{"formula": "α-quartz GeO2", "xc": "SevenNet-l3i5 (machine-learned potential)", "V/N [Å³ per atom]": 14, "experiment": "volume = 13.54 Å³/atom (298 K, diffraction)"}
{"formula": "ZnV4C3", "sg": "P63/mmc", "xc": "MACE-MPA-0 (machine-learned potential)", "bulk elastic modulus [GPa]": 239}
{"formula": "ZrSnS4", "case": "sheet, +1.6% uniaxial strain in its plane, at right angles to a shortest lattice vector", "xc": "DFT (PBEsol)", "electron affinity (EA) [eV]": 6.3}
{"formula": "CaCl2", "sg": "R-3m", "xc": "LDA+SOC", "remark": "doubtful", "hole effective mass (harmonic mean over directions) [m_0]": 1.089}
{"formula": "MgZnO2", "sg": "P4/mmm", "xc": "HSE06@PBE", "calculated bandgap [eV]": 3.3, "experiment": "Mg0.5Zn0.5O (alloy): band gap = 4.5 eV (film, metastable solid solution)"}
{"formula": "rock-salt BaSe", "sg": "Fm-3m", "case": "+1.5% biaxial strain in the (001) plane", "xc": "HSE06@PBE", "calculated bandgap [eV]": 2.7, "experiment": "unstrained BaSe (NaCl type, Fm-3m): band gap = 3.42 eV (single crystal, 2 K, indirect, X conduction band to Gamma valence band)"}
{"formula": "L12 Pt3Sn", "sg": "Pm-3m", "case": "-2.25% biaxial strain in the (110) plane, other dimensions held", "xc": "PET-OMAD-S (machine-learned potential)", "lowest zone-centre optic mode frequency (negative when imaginary) [cm-1]": 98.79}
{"formula": "Pt2FeCr", "sg": "Pmmm", "xc": "DFT (PBEsol)", "density of electronic states g(E) within roughly 0.4 eV on either side of the Fermi level [states/eV per atom]": 0.923, "largest atomic spin magnetic moment [μB]": 2.897}
{"formula": "alpha-VNaO2", "case": "-1.5% biaxial strain in the (001) plane", "xc": "SevenNet-l3i5+D3(BJ) (machine-learned potential)", "remark": "not the ground state", "lowest zone-centre optic mode frequency (negative when imaginary) [cm-1]": 162.5}
{"formula": "BaSrZr2O6", "sg": "Fm-3m", "xc": "HSE06@PBE", "calculated bandgap [eV]": 5.2}
{"formula": "InAu", "sg": "P3m1", "case": "-2% biaxial strain in the (0001) plane", "xc": "DFT (PBE)", "unit-cell parameter a [Å]": 3.530, "lattice parameter c [Å]": 25.24, "crystallographic density D_x [g/cm3]": 11.40, "⟨d_NN⟩ [Å]": 2.889, "min. Au–1NN distance [Å]": 2.804, "distance from gold to the furthest atom in its first coordination sphere [Å]": 2.889}
{"formula": "ZrSrO3", "sg": "Pm-3m", "case": "at 20 GPa", "xc": "DFT (PBEsol)", "V/N [Å³ per atom]": 13, "experiment": "ZrSrO3 (Pnma) at ambient pressure: volume = 13.79 Å³/atom (diffraction)"}
{"formula": "K2MnF4", "sg": "I4/mmm", "xc": "r2SCAN meta-GGA", "magnetization M [μ_B/atom]": 0.0}
{"formula": "PtCo2Fe3", "sg": "P-3m1", "xc": "DFT (PBEsol)", "magnetization M [μ_B/atom]": 2.0}
{"formula": "Sb3As", "sg": "R-3m", "xc": "DFT-LDA", "calculated bandgap [eV]": 0.0}
{"formula": "ordered InP0.25As0.75", "sg": "Amm2", "xc": "PET-MAD-S 1.6 (machine-learned potential)", "formation energy per atom [eV atom⁻¹]": -0.4}